Computed values

Calculations on tetragonal MnFeGa2 (No. 123) with r²SCAN yield a site magnetic moment (max.) of 3.35 Bohr magnetons, a spontaneous magnetization of 0.00 T, a spin polarization ratio at the Fermi energy (absolute value) of 0.00 % and a ferromagnetic stabilization energy relative to the lowest competing magnetic order of -87 meV per magnetic atom. Calculations on the (001) surface of B19 MoRh (Pmma) with RPBE yield a H adsorption energy (RPBE) of -0.539 eV. Calculations on zinc-blende cadmium telluride (start: HSE06) with G₀W₀@HSE06 yield a lowest direct HSE06+G0W0 bandgap of 1.96 eV and an E_g^dir − E_g (HSE06+G0W0) of 0.00 eV. In the lab, CdTe (F-43m) shows a band gap of 1.44 eV (298 K). Calculations on the (20-1) surface of Sr7W4O19 (C2/m) with r²SCAN+rVV10 yield a surface energy per unit area of 0.90 J/m2. Calculations on rhombohedral ZrNb2Fe9 (No. 166) with r²SCAN yield an E_form of -0.04 eV/atom. Calculations on the (100) face of monoclinic calcium metasilicate (No. 14) with G₀W₀@r²SCAN, with the vacuum from r²SCAN yield a G0W0 electron affinity of the most stable surface of 0.58 eV and an ionisation energy of the most stable surface (G₀W₀) of 8.67 eV. Calculations on triclinic Zr20Si16C (No. 1) (spin-unpolarized) with r²SCAN yield a D_calc of 5.64 g cm⁻³, a cohesion energy of 6.22 eV/atom and a density of states at the Fermi level of 0.378 per eV per atom. Calculations on tetragonal Mg2HgCdS4 (No. 82) with DD-r²SCANH with spin-orbit coupling yield a computed bandgap of 3.35 eV. Calculations on tetragonal CaAl2Si2 (No. 139) with r²SCAN yield an atomic volume of 18.9 A^3/atom. Experiment gives CaAl2Si2 (P-3m1) a volume of 21.11 Å³/atom (diffraction). Calculations on the (041) surface of Hf2CuSi4 (Cmcm) with PBEsol yield a surface energy per unit area of 1.95 J/m2. With r²SCAN, we obtain for the (10-11) face of rhombohedral La2Rh2Zn15 (No. 166) a r2SCAN molecular adsorption energy of H2 of -0.12 eV. Calculations on CsCl-type zirconium cobalt with r²SCAN yield a modulus of rigidity (G) of 67 GPa and a Young's modulus E of 173 GPa. Measurements on it find a shear modulus of 49.2 GPa (polycrystal, 296 K, ultrasonic) and a Young's modulus of 132 GPa (polycrystal, 296 K, ultrasonic). With r²SCAN, we obtain for rutile VO2 (P42/mnm) a modulus of rigidity (G) of 121 GPa and a Young's modulus E of 312 GPa. Calculations on the (211) face of zinc-blende mercury sulfide with r²SCAN yield a surface energy per unit area of 0.23 J/m2. Calculations on orthorhombic MgZn2Te3 (No. 44) with r²SCAN yield an E_form of -0.72 eV/atom. Calculations on tetragonal ZnInAlSe4 (No. 82) with HSE06 yield a computed bandgap of 2.47 eV. Calculations on tetragonal LiSn4Te5 (No. 139) with r²SCAN+rVV10 yield an elongation of the Wulff shape of 1.08, a flatness of the crystal's equilibrium form of 1, a relative area of the most exposed facet family in the Wulff construction of 36 %, a weighted surface energy of the Wulff shape of 0.35 J/m2, a ΔE_f (5 nm particle) of -0.298 eV/atom and a sphericity of the Wulff shape of 0.93. Calculations on Ta3AsTe3 (P63/m) with r²SCAN yield a bulk modulus B of 82 GPa. With the study of a defect in HSE06 (with r²SCAN's lattice and size correction), we obtain for Cr on the Si site (Cr(Si)) in 3C-silicon carbide (No. 216) an E_C − E_D (HSE06) of 2.05 eV and a deepest defect level from the nearest band edge (HSE06) of 0.18 eV. With r²SCAN, we obtain for the (111) face of cubic W7Mo24Pt (No. 225) a surface energy per unit area of 3.22 J/m2. With HSE06, we obtain for monoclinic LaBi3Te6 (No. 11) a computed bandgap of 1.12 eV. Calculations on Sc2Ir5ZnB2 (P4/mbm) (no spin) with r²SCAN yield a D_calc of 14.24 g cm⁻³, a cohesion energy of 6.60 eV/atom and a density of states at the Fermi level of 0.305 per eV per atom. With r²SCAN+rVV10, we obtain for the (0001) surface of Bi3AsTe3 (R3m) a surface energy per unit area of 0.25 J/m2. Calculations on monoclinic HfNb5C6 (No. 12) with r²SCAN yield a hydrogen adsorption energy calculated with the r²SCAN functional of 0.22 eV, a chlorine adsorption energy calculated with the r²SCAN functional of -1.67 eV and an E_ads(H) − E_ads(Cl) (r2SCAN) of 1.89 eV.